First-principles data

When a (110) slab of VPd2Zn in P4/mmm (3.9 Å film) is calculated with r2SCAN+D3(BJ), the electron work function is 4.54 eV. We ran r2SCAN on LiW15 in Cmmm (middle pair) and found that its minimum Li–Li separation is 4.462 Å. We ran B1WC on Li3VO4 in P2/c and found that its calculated energy gap is 3.66 eV. Experiment gives Li3VO4 (Pmn21) an optical gap of 3.87 eV (single crystal, UV-visible transmission edge). We ran SevenNet-l3i5 (machine-learned potential) on a (010) slab of HfZr3Nb in P-1 (7.0 Å film) and found that its surface energy is 0.82 J/m². When neutral interstitial B (B_i) in CrPt2 in Fmmm (36-atom cell) is calculated with PBEsol (remark: doubtful: it relaxed to a cell whose proportions differ from the given one's by over 8%), the near-Fermi-level density of states (DOS, window half-width ≈ 0.4 eV) is 0.732 states/eV per atom, the M_tot per cell is 0.048 μB and the largest atomic spin magnetic moment is 2.062 μB. When a slab model of the (110) surface of TaMn (about 13 Å thick, with Ru for the outermost Mn) is calculated with HSE12, the near-Fermi-level density of states (DOS, window half-width ≈ 0.2 eV) is 0.294 states/eV per atom. We ran rev-vdW-DF2 on a (001) slab of Pt2Cu13 in P-1 (10.9 Å film) (remark: doubtful: it includes the strain energy of another functional's geometry) and found that its surface energy is 1.79 J/m². When a (110) slab of TiMn2Al in Fm-3m (4.2 Å film) is calculated with PBEsol (remark: doubtful), the surface energy is 2.36 J/m². We ran r2SCAN+D3(BJ) on a neutral Ag vacancy defect (VAg) (next to 9 Ag and 3 Cu) in Ag2Cu3Al2 in R3m (28-atom cell, from the pure elements) and found that its formation energy E_f is 0.89 eV. We ran HSE06 on Se on the As site (SeAs) in RbNaPtAs2 in Cmcm (1 in 16) and found that its ΔE_sub is 0.07 eV. When neutral antisite Sc on the Ca sublattice (ScCa) in CaScSb in P4/nmm (24-atom cell, from the pure elements) is calculated with HSE06 (remark: doubtful: it includes the strain energy of another functional's geometry), the formation energy E_f is 0.39 eV. We ran HSE06 on Co3NiCu10 in C2 and found that its calculated energy gap is 0.00 eV. We ran PBEsol on NiBi4 in P4/nbm (remark: without LO-TO splitting) and found that its ω_max(Γ) is 129 cm-1. When a neutral I-on-Te antisite in K2TeBr4I2 in C2/m (36-atom cell, from the pure elements) is calculated with PBEsol, the formation energy E_f is 2.20 eV. When a neutral Se vacancy in Pd3Pb2Se2 in R-3m (28-atom cell) is calculated with PBEsol, the near-Fermi-level density of states (DOS, window half-width ≈ 0.4 eV) is 0.386 states/eV per atom. We ran MACE-MPA-0 (machine-learned potential) on neutral interstitial O (O_i) in Zr2ZnGa3 in R-3m (24-atom cell, from the pure elements) and found that its formation energy E_f is -1.95 eV. We ran r2SCAN on a (0001) slab of Nb2Co3Zn2 in R-3m (12.6 Å film) and found that its near-Fermi-level density of states (DOS, window half-width ≈ 0.2 eV) is 0.510 states/eV per atom, its spin polarization near the Fermi level is -4.19 % and its largest atomic spin magnetic moment is 1.450 μB. We ran LDA on a (001) slab of VIr2Al8 in Immm (11.1 Å film) and found that its near-Fermi-level density of states (DOS, window half-width ≈ 0.2 eV) is 0.476 states/eV per atom. We ran HSE06 on Ba2NiH4 in I4/mmm and found that its cell length a is 4.016 Å, its D_calc is 4.696 g/cm3, its average nearest-neighbor distance is 2.141 Å and its average nearest-neighbor distance around Ba (CN = 8) is 2.735 Å. When La3NTeSe in P21/m is calculated with PET-OMAD-S (machine-learned potential), the lowest zone-centre optic mode frequency (negative when imaginary) is 42.55 cm-1. We ran r2SCAN+SOC on Sb on the Si site (SbSi) (site 2 of 3) in Ca2Pt3PdSi4 in C222 (1 in 12) (remark: doubtful: it includes the strain energy of another functional's geometry) and found that its ΔE_sub is 1.16 eV. We ran BEEF-vdW on SrMg2Au4Al in R-3m and found that its near-Fermi-level density of states (DOS, window half-width ≈ 0.4 eV) is 0.362 states/eV per atom. We ran r2SCAN on the (110) surface of Mo2RuCu in P4mm (9.0 Å film) and found that its surface energy is 2.13 J/m². When a (110) slab of NiZnAl4 in I41/amd (8.2 Å film) is calculated with HSE06 (remark: doubtful: it includes the strain energy of another functional's geometry), the surface energy is 1.38 J/m². When a (010) slab of Ni2AuAgSn4 in C2/m (10.2 Å film) is calculated with r2SCAN, the near-Fermi-level density of states (DOS, window half-width ≈ 0.2 eV) is 0.562 states/eV per atom. We ran PET-OMAD-S (machine-learned potential) on KLi2SbSe4 in I-42m and found that its VRH shear modulus G is 7.96 GPa, its polycrystalline Young's modulus (Hill) is 21.33 GPa, its elastic constant C11 is 43.67 GPa, its elastic constant C12 is 22.90 GPa, its elastic constant C13 is 15.46 GPa and its elastic constant C33 is 22.28 GPa. We ran PBEsol on a neutral As vacancy defect (VAs) (3-fold site) in LaAs5 in P21/m (36-atom cell) (remark: doubtful: a label or description may not fit the structure that was computed) and found that its near-Fermi-level density of states (DOS, window half-width ≈ 0.4 eV) is 0.220 states/eV per atom. We ran PBEsol on Ti4MnSe8 in F-43m and found that its near-Fermi-level density of states (DOS, window half-width ≈ 0.4 eV) is 0.647 states/eV per atom, its spin polarization near the Fermi level is 26.40 %, its VRH shear modulus G is 17.84 GPa, its polycrystalline Young's modulus (Hill) is 48.24 GPa, its elastic constant C11 is 70.33 GPa and its elastic constant C12 is 46.25 GPa. When a (100) slab of Fr2HgF2Cl2 in I4/mmm (5.0 Å film) is calculated with HISS, the calculated lowest direct bandgap is 5.709 eV. We ran r2SCAN+D4 on neutral antisite Cu on the Si sublattice (CuSi) in Han purple (BaCuSi2O6) in I4/mmm (40-atom cell, from the pure elements) and found that its formation energy E_f is 8.99 eV. We ran HSE06 on a neutral W vacancy defect (VW) (site 1 of 3) in Nb3W3Mo in Cm (28-atom cell, from the pure elements) (remark: doubtful: it includes the strain energy of another functional's geometry) and found that its formation energy E_f is 4.36 eV. We ran HSE06 on the (001) surface of MnPt3Cu in Cmcm (5.8 Å film) (remark: not the ground state; doubtful: it includes the strain energy of another functional's geometry) and found that its surface energy is 1.89 J/m².